Computed values

With GGA-PBEsol, we obtain for orthorhombic FeCe2Ge4 (No. 38) (+1% uniaxial strain along [100]) a unit-cell parameter a of 4.160 Å, a length of lattice vector b of 4.167 Å, a unit-cell edge length c of 15.79 Å, a D_calc of 7.604 g/cc, a mean nearest-neighbour distance of 2.570 Å and a smallest first-neighbour distance of iron of 2.300 Å.
Calculations on orthorhombic RhTa3 (No. 63) with GAM yield an electronic density of states near the Fermi level (within about 0.2 eV) of 0.888 states/eV per atom.
Calculations on tetragonal AlNi4Y2Si3 (No. 115) (-0.8% biaxial strain in the (001) plane) with GGA-PBEsol (remark: doubtful) yield an electronic density of states near the Fermi level (within about 0.2 eV) of 0.544 states/eV per atom.
With HSE06+D3(BJ), we obtain for monoclinic C6H8N2O2 (No. 14) (at 6 GPa) a volume per atom of 6.9 A^3/atom. When C6H8N2O2 (P21/c) at ambient pressure is measured, the volume is 8.64 Å³/atom (173 K, diffraction).
Calculations on K6H4ClF (C2/m) with r2SCAN meta-GGA yield a heat of formation of -1.03 eV atom⁻¹.
With GGA-PBEsol, we obtain for rhombohedral WTl3O3F3 (No. 146) (at 4 GPa) an electron band mass of 0.66 m_e.
With PET-OMAD-S+D3(BJ) (machine-learned potential), we obtain for trigonal TiLi2Cl6 (No. 162) a volume per atom of 19.5 A^3/atom.
With DFT-LDA, we obtain for orthorhombic Ga5Fe10Si (No. 71) an electronic density of states near the Fermi level (within about 0.4 eV) of 1.066 states/eV per atom, a near-EF spin polarization of -39.69 % and a largest on-site spin moment of 2.427 μB.
Calculations on tetragonal Rh2CrAg (No. 123) with r2SCAN meta-GGA (remark: doubtful: a missing or small moment may come from starting with too little spin, or none) yield an electronic density of states near the Fermi level (within about 0.2 eV) of 0.961 states/eV per atom, an arithmetic mean of the Voigt and Reuss shear moduli of 76.74 GPa, a Hill Young's modulus EH of 203.9 GPa, an elastic modulus C11 of 383.3 GPa, an elastic modulus C12 of 92.30 GPa and an elastic modulus C13 of 146.5 GPa.
Calculations on orthorhombic In2Ag5 (No. 66) with HSE06 hybrid DFT (remark: doubtful: it includes the strain energy of another functional's geometry) yield a heat of formation of -0.04 eV atom⁻¹.
With DFT-LDA, we obtain for MgCdS2 (P4/mmm) an elastic modulus C44 of 43.05 GPa, a Hill-averaged Poisson ratio of 0.274, a longitudinal acoustic velocity (polycrystalline average) of 5.737 km s⁻¹, a transverse elastic wave velocity in the polycrystal of 3.200 km s⁻¹ and a Debye temperature ΘD from the average sound velocity of 403.6 K.
With AK13, we obtain for triclinic C17H22B10 (No. 2) (at 0.5 GPa) (remark: doubtful) an electron band mass of 8.27 m_e.